First-principles data

We ran SevenNet-0 (machine-learned potential) on Ti₂GaC MAX phase and found that its formation enthalpy is -0.85 eV/atom.
When TaZrInAl in P4mm is calculated with rMS-RPBEl (remark: doubtful: it includes the strain energy of another functional's geometry), the formation enthalpy is -0.21 eV/atom.
When monoclinic Co₈FeAg in P2/c, monoclinic (2/2 superlattice) is calculated with PBEsol, the volumetric mass density is 9.450 g cm⁻³, the mean NN distance is 2.414 Å, the a-axis length is 10.28 Å, the unit-cell parameter b is 5.055 Å, the cell length c is 4.337 Å and the conventional unit-cell parameter β is 98.05 degrees.
We ran PBEsol+DMFT on cubic Cs₂RuI₆ in Fm3̄m, cubic and found that its largest local d moment surviving at long times in the paramagnet is 1.775 μ_B and its highest instantaneous on-site magnetic moment of the d electrons is 2.153 μ_B.
We ran r2SCAN+SOC on tetragonal Sc₄Ru₂LiCu in P4/mmm, tetragonal (1/1 superlattice) (remark: doubtful: it includes the strain energy of another functional's geometry) and found that its formation enthalpy is -0.42 eV/atom.
When rhombohedral SrNi₂Ge in R3̄m, rhombohedral is calculated with PET-OMat-S (machine-learned potential), the C44 is 14.54 GPa, the Voigt-Reuss-Hill Poisson ratio ν_VRH is 0.308, the speed of sound (longitudinal, polycrystalline) is 4.291 km/s, the transverse wave speed cT in a polycrystalline solid is 2.258 km/s and the Debye temperature from elastic wave velocities is 279.8 K.
We ran r2SCAN on cubic Ga₂RuIr in Fm3̄m, cubic and found that its D(E) averaged from about 0.4 eV below to about 0.4 eV above EF is 0.328 states/eV per atom.
When tetragonal HfPd₂Cu in P4/mmm, tetragonal is calculated with PET-OMAD-S (machine-learned potential), the formation enthalpy is -0.56 eV/atom.
When monoclinic Ag₂ScAlO₄ in P2/m, monoclinic (1/1 superlattice) is calculated with MACE-MPA-0 (machine-learned potential), the formation enthalpy is -2.21 eV/atom.
When an atomically thin sheet of ZrSeHI (2L, θ = 180°, Se atop H) is calculated with vdW-DF-cx, the interlayer binding energy of the bilayer is 0.317 J/m2.
When Ag2SnAsSe2S2 in P1 (1 + 1 superlattice) is calculated with optB88-vdW, the D(E) averaged from about 0.4 eV below to about 0.4 eV above EF is 0.397 states/eV per atom.
When ZrTiMn4 in F-43m is calculated with PBEsol, the C44 is 60.02 GPa, the max. atomic spin moment ms is 0.686 μ_B, the Voigt-Reuss-Hill Poisson ratio ν_VRH is 0.380, the speed of sound (longitudinal, polycrystalline) is 6.117 km/s, the transverse wave speed cT in a polycrystalline solid is 2.694 km/s and the Debye temperature from elastic wave velocities is 384.4 K.
When orthorhombic Cu₅Pt₅InPb in Pmm2, orthorhombic (2/2 superlattice) is calculated with MACE-MPA-0 (machine-learned potential), the formation enthalpy is -0.08 eV/atom.
When orthorhombic Ba₂Sr₂SeSTe₂ in Pmm2, orthorhombic (1/1 superlattice) is calculated with MS1 (remark: doubtful), the electron effective mass m* is 0.41 m_0.
We ran r2SCAN on orthorhombic Y₄PdPtAl₂ in Pmm2, orthorhombic (2/2 superlattice) and found that its volumetric mass density is 6.253 g cm⁻³, its mean NN distance is 2.862 Å, its a-axis length is 3.877 Å, its unit-cell parameter b is 4.403 Å, its cell length c is 22.13 Å and its mean nearest-neighbour (NN) distance of platinum for a coordination number of 2 is 2.674 Å.
We ran r2SCAN on B2 PdAl in Pm3̄m, cubic and found that its formation enthalpy is -0.90 eV/atom. Measurements on PdAl (phase not stated) find a formation enthalpy of -180 kJ/mol, or -0.95 eV/atom.
We ran PBEsol on GaInO2 in R-3m and found that its formation enthalpy is -1.19 eV/atom.
When ZrTiMn2Co2Ga2 in P-4m2 (1 + 1 superlattice) is calculated with MACE-MPA-0 (machine-learned potential), the Voigt–Reuss–Hill shear modulus is 70.40 GPa, the modulus of elasticity (Hill average) is 180.7 GPa, the Voigt-Reuss-Hill Poisson ratio ν_VRH is 0.283, the speed of sound (longitudinal, polycrystalline) is 5.494 km/s, the transverse wave speed cT in a polycrystalline solid is 3.021 km/s and the Debye temperature from elastic wave velocities is 419.8 K.
We ran r2SCAN on monoclinic Sr₂Li₂BiSbTe₆ in Pm, monoclinic (1/1 superlattice) and found that its cell volume per atom is 32.8 Å³/atom.
When orthorhombic AlGaS₂Te in Imm2, orthorhombic (1/1 superlattice) is calculated with r2SCAN, the electron effective mass m* is 0.40 m_0.
We ran LDA on tetragonal Ti₂Cu₃ in P4/nmm, tetragonal (remark: doubtful: it includes the strain energy of another functional's geometry) and found that its formation enthalpy is -0.12 eV/atom. As measured, Ti2Cu3 (P4/nmm) has a formation enthalpy of -46.8 kJ/mol (calorimetry).
We ran revTPSS on trigonal Pt₂Ag in P3̄m1, trigonal and found that its D(E) averaged from about 0.4 eV below to about 0.4 eV above EF is 0.966 states/eV per atom.
We ran r2SCAN+rVV10 on rhombohedral tantalum diselenide (TaSe₂) in R3̄m, rhombohedral and found that its D(E) averaged from about 0.4 eV below to about 0.4 eV above EF is 0.469 states/eV per atom.
When orthorhombic SbNbO₄ in Cmc2₁, orthorhombic is calculated with PBEsol, the formation enthalpy is -2.19 eV/atom.